Computed values

IrO2 in P4_2/mnm, biaxial ε_∥ = -1.5%, (100) plane / PBEsol / resistivity at 300 K: 8.2 μΩ cm [experiment: unstrained IrO2 (P42/mnm): resistivity = 30 μΩ cm (295 K)]